Computed values

| compound | symmetry | case | functional | remark | computed band gap Eg [eV] | observed |
|---|---|---|---|---|---|---|
| SrMg2Bi2 | P-3m1 | - | WC | - | 0.4 | - |
| S7SeSn3Ti | P3m1, No. 156 | under uniaxial strain of -2.4% in the [1-100] direction | HSE06 hybrid DFT | - | 0.5 | - |
| GaIn3SSe3 | P3m1, No. 156 | - | HSE06@PBE | - | 1.1 | - |
| Cl2Li5N | R-3m, No. 166 | under uniaxial strain of -1.5% in the [1-100] direction | HSE06 hybrid DFT | - | 3.1 | - |
| GeSnTe2 | Cm, No. 8 | - | GW (G0W0@PBE) | - | 0.3 | - |
| cubic potassium hexachlorostannate | - | - | rSCAN | - | 2.9 | - |
| Mn3Pt | Pm-3m | - | LDA (VWN) | not the ground state | 0.0 | Mn3Pt (cubic L1_2, Pm-3m): band gap = 0 eV (metallic, no gap) |
| AlGa2InO6 | Cm, No. 8 | at p = 6 GPa | DFT (PBE) | - | 2.3 | - |
| Co6TaTi | P4/mmm, No. 123 | under uniaxial strain of +3.6% in the [100] direction | SCAN | - | 0.0 | - |
| La4ZnAs4O | P-43m | +3% biaxial strain in the (001) plane, other dimensions held | PBEsol0 | - | 1.1 | - |
| Rb4Br3Cl | Pm-3m | - | DFT (PBE) | - | 4.3 | - |
| Mg2N4SiSn | I-4, No. 82 | - | HSE06@PBE | - | 3.4 | - |
| O6Si2Ti | C222, No. 21 | - | HSE06 hybrid DFT | - | 6.0 | - |
| Si2N2O | Cmc21 | +3% biaxial strain in the (001) plane | GW (G0W0@PBE) | - | 6.7 | - |
| CaMn2Se4 | Fd-3m, No. 227 | - | DFT (PBE) | - | 0.0 | - |
| SnI2 (tin(II) iodide) | - | two-dimensional crystal, at the lattice parameters of PbI2 | HSE06 hybrid DFT | - | 2.6 | - |
| Li2MgMn3O8 | R-3m, No. 166 | - | DFT (PBEsol) | - | 0.7 | - |
| α-cesium lead bromide | - | - | GW (G0W0@PBE) | - | 2.6 | - |
| B2 YZn | Pm-3m, No. 221 | - | WC | - | 0.0 | band gap = 0 eV (a metal, no gap) |
| Ruddlesden-Popper Sr2TiO4 | I4/mmm | +2% biaxial strain in the (110) plane | GW (G0W0@PBE) | - | 3.7 | unstrained Sr2TiO4 (I4/mmm): band gap = 3.52 eV (powder, 295 K, diffuse reflectance) |
| orthorhombic perovskite barium titanate | - | - | r2SCAN meta-GGA | - | 2.6 | BaTiO3 (tetragonal, P4mm): band gap = 3.3 eV |
| S8Ti5Tl | C2/m, No. 12 | under biaxial strain of +2.4% in the (001) plane | optB88-vdW | - | 0.0 | - |
| AlCMoTi | P-3m1, No. 164 | - | DFT (PBEsol) | - | 0.0 | - |
| SSe2Zn3 | P3m1, No. 156 | - | HSE06@PBE | - | 2.3 | - |
| Y2SbTe2S | P-3m1 | - | r2SCAN meta-GGA | - | 0.0 | - |
| Co3Si8W | Cmmm, No. 65 | - | DFT (PBE) | - | 0.0 | - |
| 1T-zirconium diselenide | P-3m1, No. 164 | at the lattice parameters of SnSe2 | DFT-LDA | doubtful: the gap is so narrow that the bands may be crossed or inverted | 0.1 | unstrained ZrSe2 (P-3m1): optical gap = 1.2 eV (nominal composition, actually Se-deficient, optical measurements) |
| 3C-silicon carbide | - | under biaxial strain of +1% in the (111) plane | GW (G0W0@PBE) | - | 2.1 | unstrained SiC (F-43m): band gap = 2.3 eV |
| ScCu2GaO4 | P-3m1 | at 6 GPa | r2SCAN0 | - | 3.7 | - |
| MgO2Zn | Pmc21, No. 26 | under +1.5% shear between [001] and [100] | HSE06@PBE | - | 3.9 | Mg0.5Zn0.5O (alloy): band gap = 4.5 eV (film, metastable solid solution) |
| Ga2SeTe | P-6m2, No. 187 | P-6m2 ordering, 30% unlike pairs | PBE+D3(BJ) | - | 0.2 | GaTe0.5Se0.5 (alloy, monoclinic, C2/m): band gap = 1.8 eV (nanostructure, photoluminescence) |
| tetragonal ZrOS | P4/nmm | - | DFT (PBEsol) | - | 0.6 | - |